When Sm2O3 (C2/m) is measured, the volume is 14.97 Å³/atom (diffraction). When Sm2O3 (space group P-3m1) is calculated with PET-OMat-S (machine-learned potential), the volume is 15.0 Å³ per atom.
When orthorhombic HfNb7C2N6 (space group Pmm2) is calculated with PBE, the volume is 11.0 Å³ per atom.
When rhombohedral TiNbN2 (space group R-3m) is calculated with rev-vdW-DF2, the volume is 10.2 Å³ per atom.
We ran SevenNet-l3i5 (machine-learned potential) on monoclinic PtPdSi (space group Pm) and found that its volume is 14.7 Å³ per atom.
When monoclinic Ta5NbN6 (space group Cm) (at 20 gigapascals) is calculated with r2SCAN, the volume is 10.8 Å³ per atom.
When trigonal TiCoNiSi6 (space group P3m1) (at 2.5 gigapascals) is calculated with PET-MAD-S 1.6 (machine-learned potential), the volume is 13.6 Å³ per atom.
When tetragonal Ge2Si (space group I-4m2) is calculated with vdW-DF-cx, the volume is 22.6 Å³ per atom.
We ran Stillinger-Weber (force field) on rhombohedral ordered HgS0.4Se0.4Te0.2 (space group R3m) and found that its volume is 27.8 Å³ per atom.
We ran PBE on trigonal NbWAl10 (space group P312) and found that its volume is 15.8 Å³ per atom.
When hexagonal Nb7Mn6C8 (space group P6/m) is calculated with PBE, the volume is 11.5 Å³ per atom.
We ran PBEsol on tetragonal ordered SrHf0.5Ti0.5O3 (space group I4/m) ((110) biaxial strain, ε = +1%) and found that its volume is 12.8 Å³ per atom.
When hexagonal Ge2Bi2Te5 ((0001) biaxial strain, ε = -1.5%) is calculated with LDA, the volume is 28.7 Å³ per atom.
We ran MACE-MPA-0+D3(BJ) (machine-learned potential) on tetragonal ordered Ba0.5Ca0.5TiO3 (space group I4mm) (remark: doubtful: it relaxed to a cell whose proportions differ from the given one's by over 8%) and found that its volume is 12.5 Å³ per atom.
When monoclinic AuB3P3 (space group Pm) is calculated with PBE, the volume is 16.6 Å³ per atom.
We ran PET-OMat-S (machine-learned potential) on rhombohedral Co3Ge2Se2 (space group R-3m) (ε_[0001] = +1.2%, uniaxial) and found that its volume is 15.2 Å³ per atom.
When SnGe3C4 (space group P3m1) is calculated with GFN1-xTB (tight binding), the volume is 12.6 Å³ per atom.